Simulation summary

HfSSe in P3m1, No. 156 ((0001) biaxial strain, ε = +2%) was studied in optB88-vdW (remark: without LO-TO splitting), where its highest phonon wavenumber at q = 0 (without LO–TO splitting) equals 280 cm⁻¹.
Cd$_{3}$Hg$_{2}$S$_{4}$Se in R3m, No. 160 was studied in PET-MAD-S 1.6 (machine-learned potential) (remark: without LO-TO splitting), where its highest phonon wavenumber at q = 0 (without LO–TO splitting) equals 291 cm⁻¹.
PtTiS$_{2}$Se$_{2}$ in P2/m, No. 10 was studied in PBE+D3(BJ) (remark: without LO-TO splitting), where its highest phonon wavenumber at q = 0 (without LO–TO splitting) equals 319 cm⁻¹.
Within GGA-PBEsol, akimotoite (MgSiO$_{3}$) in R-3, No. 148 ((0001) biaxial strain, ε = -1.5%) (remark: without LO-TO splitting) is found to have a highest phonon wavenumber at q = 0 (without LO–TO splitting) of 797 cm⁻¹. Measurements on unstrained MgSiO3 (R-3) find a highest zone-centre phonon of 802 cm⁻¹ (powder, 293 K, Raman spectroscopy).
Within GFN1-xTB (tight binding), zinc-blende InP in F-43m (remark: without LO-TO splitting) is found to have a highest phonon wavenumber at q = 0 (without LO–TO splitting) of 333 cm⁻¹. Experimentally, it has a highest zone-centre phonon of 305 cm⁻¹ (zinc blende, single crystal, 300 K, Raman scattering).
WSrO$_{2}$Se in P4/mmm, No. 123 was studied in PET-OMat-S (machine-learned potential) (remark: without LO-TO splitting), where its highest phonon wavenumber at q = 0 (without LO–TO splitting) equals 492 cm⁻¹.
Within SevenNet-0 (machine-learned potential), WS$_{3}$ in Pm-3m, No. 221 (remark: without LO-TO splitting) is found to have a highest phonon wavenumber at q = 0 (without LO–TO splitting) of 288 cm⁻¹.
Sc$_{3}$BePS$_{4}$ in P-43m, No. 215 was studied in PET-OMat-S (machine-learned potential) (remark: without LO-TO splitting), where its highest phonon wavenumber at q = 0 (without LO–TO splitting) equals 636 cm⁻¹.
RbCsGeBr$_{3}$I$_{3}$ in C2, No. 5 was studied in PET-OMAD-S (machine-learned potential) (remark: without LO-TO splitting), where its highest phonon wavenumber at q = 0 (without LO–TO splitting) equals 196 cm⁻¹.
Within PBE+D3(BJ), Al$_{2}$NP in P-6m2, No. 187 (remark: without LO-TO splitting) is found to have a highest phonon wavenumber at q = 0 (without LO–TO splitting) of 717 cm⁻¹.
pyrite-type GeO$_{2}$ was studied in GGA-PBE (remark: without LO-TO splitting), where its highest phonon wavenumber at q = 0 (without LO–TO splitting) equals 659 cm⁻¹. In experiments on GeO2 (rutile, P42/mnm), the highest zone-centre phonon is 870 cm⁻¹ (single crystal, nonpolarized backscattering Raman).
Within PET-OMat-S (machine-learned potential), K2AgSbCl6 in Fm-3m (at 2 GPa) (remark: without LO-TO splitting) is found to have a highest phonon wavenumber at q = 0 (without LO–TO splitting) of 298 cm⁻¹.
ordered HgTe$_{0.5}$S$_{0.5}$ in P-4m2, No. 115 was studied in PET-OMAD-S (machine-learned potential) (remark: without LO-TO splitting), where its highest phonon wavenumber at q = 0 (without LO–TO splitting) equals 208 cm⁻¹.
Within GGA-PBE, PdYGe in F-43m, No. 216 (remark: without LO-TO splitting) is found to have a highest phonon wavenumber at q = 0 (without LO–TO splitting) of 173 cm⁻¹.
Al$_{4}$RhNi$_{3}$ in Im-3m, No. 229 was studied in PET-OMat-S (machine-learned potential) (remark: without LO-TO splitting), where its highest phonon wavenumber at q = 0 (without LO–TO splitting) equals 367 cm⁻¹.
HgK$_{6}$Te$_{4}$ in P6$_{3}$mc, No. 186 was studied in PET-MAD-S 1.6 (machine-learned potential) (remark: without LO-TO splitting), where its highest phonon wavenumber at q = 0 (without LO–TO splitting) equals 145 cm⁻¹.
Within MACE-MPA-0 (machine-learned potential), rock salt NiO (under 20 GPa) (remark: without LO-TO splitting) is found to have a highest phonon wavenumber at q = 0 (without LO–TO splitting) of 370 cm⁻¹. Measurements on NiO (Fm-3m) find a highest zone-centre phonon of 399 cm⁻¹ (at room temperature, by infrared reflectivity, on a single crystal).
Within PET-OMat-S (machine-learned potential), Ga in Cmce (+1% uniaxial strain along [010]) (remark: without LO-TO splitting) is found to have a highest phonon wavenumber at q = 0 (without LO–TO splitting) of 221 cm⁻¹. Measurements on unstrained Ga (Cmce) find a highest zone-centre phonon of 246 cm⁻¹ (Raman scattering).
RbLiTa2O6 in Pmm2 was studied in SevenNet-0 (machine-learned potential) (remark: without LO-TO splitting), where its highest phonon wavenumber at q = 0 (without LO–TO splitting) equals 804 cm⁻¹.
Within rigid-ion Morse (force field), rutile SnO$_{2}$ (uniaxial strain ∥ [100]: +1.5%, transverse dimensions constant) (remark: without LO-TO splitting) is found to have a highest phonon wavenumber at q = 0 (without LO–TO splitting) of 835 cm⁻¹. In experiments on unstrained SnO2 (rutile, P42/mnm), the highest zone-centre phonon is 782 cm⁻¹ (single crystal, B2g).
Within PET-OMat-S (machine-learned potential), a freestanding sheet of ZrTe$_{2}$I$_{2}$ (in the ThTe$_{2}$I$_{2}$ lattice) (remark: without LO-TO splitting) is found to have a highest phonon wavenumber at q = 0 (without LO–TO splitting) of 218 cm⁻¹.
Al3PAsSb in P3m1 (+2.25% shear strain between [0001] and [11-20]) was studied in GGA-PBEsol (remark: without LO-TO splitting), where its highest phonon wavenumber at q = 0 (without LO–TO splitting) equals 424 cm⁻¹.
Within rVV10, VOCl in Pmmn (remark: without LO-TO splitting) is found to have a highest phonon wavenumber at q = 0 (without LO–TO splitting) of 588 cm⁻¹.
In$_{3}$YN$_{4}$ in Cmmm, No. 65 was studied in LDA (remark: without LO-TO splitting), where its highest phonon wavenumber at q = 0 (without LO–TO splitting) equals 573 cm⁻¹.